Calculated properties

zincblende GaAs (No. 216); PBE+D3(BJ); CBM effective mass 0.02 m_e [expt.: electron mass = 0.07 m_e (band edge)]
wurtzite BeTe (No. 186); DFT-PBE; CBM effective mass 0.25 m_e
zincblende ZnTe, +3% uniaxial strain along [111], other dimensions held; vdW-DF-C09; CBM effective mass 0.07 m_e [expt.: unstrained ZnTe (F-43m): electron mass = 0.13 m_e]
rocksalt BaSe (No. 225), at 3 GPa; optB88-vdW; CBM effective mass 0.36 m_e
Cu2O (Pn-3m), -0.5% biaxial strain in the (001) plane; MS2; CBM effective mass 0.98 m_e [expt.: unstrained Cu2O (cuprite, Pn-3m): electron mass = 0.99 m_e (polaron mass, uncorrected)]
zincblende BeSe, -1.5% biaxial strain in the (001) plane; AM05; CBM effective mass 0.34 m_e
tetragonal rutile SnO2; vdW-DF-cx (remark: doubtful: the gap is so narrow that the bands may be inverted); CBM effective mass 0.12 m_e [expt.: electron mass = 0.3 m_e (density-of-states)]
ScInN2 (P3m1); DFT-PBEsol; CBM effective mass 0.20 m_e
wurtzite BAs (No. 186); revPBE+D3(BJ); CBM effective mass 0.31 m_e
sphalerite-type CdSe, +2.4% biaxial strain in the (111) plane; WC; CBM effective mass 0.04 m_e [expt.: CdSe (F-43m): electron mass = 0.119 m_e (film, doped, 10.5 nm, 4.2 K, cyclotron resonance)]
antifluorite Li2Se (Fm-3m), +1.5% biaxial strain in the (001) plane, other dimensions held; GLLB-SC (remark: doubtful); CBM effective mass 0.40 m_e
fluorite CdF2, at 3 GPa; WC; CBM effective mass 0.37 m_e [expt.: CdF2 (Fm-3m) at ambient pressure: electron mass = 0.4 m_e]
cubic AlAs, -2% biaxial strain in the (111) plane; DFT-PBE; CBM effective mass 0.32 m_e [expt.: unstrained AlAs (zinc blende, F-43m): electron mass = 0.71 m_e (density-of-states)]
InGa2PAs2 (No. 119); DFT (LDA); CBM effective mass 0.03 m_e
Zn2STe (P-4m2); r2SCAN+rVV10; CBM effective mass 0.17 m_e
AlB2N3 (No. 119), +1.6% biaxial strain in the (001) plane, other dimensions held; MS2; CBM effective mass 0.38 m_e
Al3AsSb2 (No. 156), -3% uniaxial strain along [0001]; DFT-PBEsol; CBM effective mass 0.11 m_e
Ba4Se3S (Pm-3m); DFT-PBEsol; CBM effective mass 0.40 m_e
K2HF (P4/mmm); DFT-PBE; CBM effective mass 0.74 m_e
LiScS2 (No. 166), at 4 GPa; DFT (LDA); CBM effective mass 0.46 m_e
brucite-type H2CdO2; PBE+D3(BJ); CBM effective mass 0.31 m_e
AlBNP (No. 156), +1% uniaxial strain along [11-20]; rSCAN; CBM effective mass 0.42 m_e
BN (No. 216), -2% biaxial strain in the (001) plane; GLLB-SC; CBM effective mass 0.39 m_e
ZrPtGe (No. 216); DFT-PBE; CBM effective mass 1.09 m_e
rock-salt AgCl (Fm-3m); DFT-PBE; CBM effective mass 0.27 m_e [expt.: electron mass = 0.43 m_e (polaron)]
ordered Cd0.5Zn0.5S (No. 115); SCAN; CBM effective mass 0.17 m_e
In2AlN3 (No. 164); GLLB-SC; CBM effective mass 0.16 m_e
ordered Mg0.5Zn0.5Te (No. 115), +1% biaxial strain in the (001) plane, other dimensions held; WC; CBM effective mass 0.12 m_e
anti-CdCl2-type Cs2O; DFT (LDA); CBM effective mass 0.33 m_e
B1 SrTe, +2.4% biaxial strain in the (110) plane, other dimensions held; GLLB-SC (remark: doubtful); CBM effective mass 0.38 m_e
InAl2P3 (No. 119); DFT-r2SCAN; CBM effective mass 0.33 m_e
AlBN2 (P-4m2); DFT-PBEsol; CBM effective mass 0.41 m_e